Calculated properties

## NaAgF4 (I4/mcm)
r2SCAN meta-GGA results
calculated maximum gap around the Fermi energy: 4.444 eV
calculated HOMO-LUMO gap: 1.731 eV

## m-LaNbO4, point defect Sb_{Nb}, on 1 of 4 sublattice sites
r2SCAN meta-GGA results
substitution energy E_sub: 5.36 eV

## Ni1 S4 V2 (P-1), point defect Cd_{V}, on 1 of 10 sublattice sites
r2SCAN-L results
DOS within ~0.4 eV of EF: 0.718 states/eV per atom

## (111) Ag1 Pd3 surface (Pm-3m), 9.0 Å thick
r2SCAN+SOC results
remark: doubtful: it includes the strain energy of another functional's geometry
surface formation energy: 1.37 J/m2

## Sn3TeSeS2 (P-1)
GGA-PBEsol results
DOS within ~0.4 eV of EF: 0.360 states/eV per atom
formation energy referenced to the C2/m phases of Sn3Te2S2 and Sn3Se2S2: 7.027 meV per atom

## Ge2 Ni2 Pd4 Si1 (Amm2), point defect Pd_{Si}^{×}, 36-atom host supercell
GGA-PBEsol results
DOS within ~0.4 eV of EF: 0.456 states/eV per atom

## (11-20) As1 Hg1 P1 surface (R3m), 8.7 Å thick
optB88-vdW results
ionisation energy: 4.81 eV

## La2RuIrP2O2 (P-4m2), neutral N interstitial, 32-atom cell, from the pure elements
HSE06 hybrid DFT results
remark: doubtful: it includes the strain energy of another functional's geometry
energy of formation: 0.48 eV

## MnAgIn2Te4 (I-42m), Mo substituting for Mn, 1 in 4
PET-OMat-S (machine-learned potential) results
substitution energy E_sub: 2.22 eV

## anti-ThCr2Si2-type La2BiO2, point defect Y_{Bi}, on 1 of 5 sublattice sites
AM05 results
remark: doubtful: it includes the strain energy of another functional's geometry
substitution energy E_sub: 2.30 eV

## Au2 In1 Lu2 (P4/mbm)
HSE06 hybrid DFT results
DOS within ~0.4 eV of EF: 0.473 states/eV per atom

## Mg1 O4 V2 (I41/amd)
GGA-PBEsol results
remark: not the ground state
DOS within ~0.4 eV of EF: 0.646 states/eV per atom
spin polarization around the Fermi energy: 72.78 %
maximum spin magnetic moment on a single atom: 1.497 μ_B
experiment: ordered moment 0.7 μB (for V, neutron diffraction)

## ZnSe (P42/mnm), (001) surface, 12.0 Å film
DFT-LDA results
E_vac − E_CBM: 3.89 eV
experiment: ZnSe (F-43m): electron affinity 4.09 eV (approximate value)

## (010) In2 Mn1 O8 Te1 surface (Cmmm), 10.4 Å thick
GGA-PBEsol results
E_vac − E_CBM: 6.70 eV

## (001) Ir1 P1 Te1 surface (Pbca), 12.2 Å thick
rev-vdW-DF2 results
remark: doubtful: it includes the strain energy of another functional's geometry
surface formation energy: 0.93 J/m2

## Al1 Cu12 Ge3 (Im-3m)
WC results
remark: doubtful: it includes the strain energy of another functional's geometry
formation energy referenced to the Pm-3m phases of Cu3Ge and Cu3Al: 3.280 meV per atom

## fluorite-type PtIn2, point defect Pd_{In}, on 1 of 16 sublattice sites
HSE06 hybrid DFT results
remark: doubtful: it includes the strain energy of another functional's geometry
substitution energy E_sub: 0.48 eV

## MgMnAu2 (P4/mmm), (110) surface, 9.1 Å film
GGA-PBEsol results
DOS within ~0.2 eV of EF: 0.503 states/eV per atom
spin polarization around the Fermi energy: -22.65 %
maximum spin magnetic moment on a single atom: 4.118 μ_B

## ordered Sn0.5Si0.1Ge0.4 (Cm)
optB88-vdW results
DOS within ~0.4 eV of EF: 0.114 states/eV per atom

## Au1 O2 Sr1 (C2/m)
DFT-LDA results
calculated maximum gap around the Fermi energy: 1.370 eV
calculated HOMO-LUMO gap: 1.370 eV

## cubic diamond (C)
GGA-PBEsol results
calculated energy band gap: 4.03 eV
experiment: band gap 5.47 eV (diamond, undoped)

## Au1 Cu1 Mg1 Y1 (F-43m)
SevenNet-0 (machine-learned potential) results
atomic volume: 19.9 Å³/atom

## Li1 Lu3 Na2 Rh3 Sb3 (Imm2)
r2SCAN meta-GGA results
density: 9.400 g/cc
mean nearest-neighbour distance: 2.847 Å
a: 4.703 Å
lattice constant b: 14.11 Å
cell length c: 6.667 Å
average bond length from Li to its 8 closest atoms: 2.845 Å

## In3Al3P4Sb2 (P1), neutral O interstitial, 24-atom cell
r2SCAN meta-GGA results
largest displacement of a host atom: 0.519 Å

## Ag1 Au1 Cu4 Sn2 (Amm2), point defect Mg_{Ag}, on 1 of 4 sublattice sites
PET-MAD-S 1.6 (machine-learned potential) results
substitution energy E_sub: -0.41 eV

## Ag1 Bi1 In4 (Pm)
GGA-PBEsol results
bulk modulus: 49 GPa

## LaOAt (P4/nmm), sheet, 1 layer
rev-vdW-DF2 results
cleavage energy: 0.24 J/m2

## Cd2 S3 Zn1 (Cm), point defect V_{Zn}^{×} (site 2 of 2), 36-atom host supercell
HSE06 hybrid DFT results
calculated maximum gap around the Fermi energy: 1.902 eV
M_tot per cell: 2 μ_B
maximum spin magnetic moment on a single atom: 0.252 μ_B

## Ac1 Na1 Te2, (11-20)-oriented film, roughly 9 Å in thickness, a {110} face of the cubic parent, outermost actinium substituted with bismuth
r2SCAN meta-GGA results
E_vac − E_CBM: 3.84 eV

## (101) ordered Zr2Ge0.5Si0.5 surface (P4/mcc), 6.2 Å thick
GGA-PBEsol results
work function Φ: 3.37 eV

## Zr6SiGe5 (C2)
DFT-LDA results
remark: doubtful: it includes the strain energy of another functional's geometry
ΔHf: -0.92 eV atom⁻¹

## ordered CuAlS0.5Se1.5 (C2), point defect Sb_{Se} (site 2 of 2), on 1 of 18 sublattice sites
GGA-PBEsol results
calculated maximum gap around the Fermi energy: 0.868 eV
calculated HOMO-LUMO gap: 0.032 eV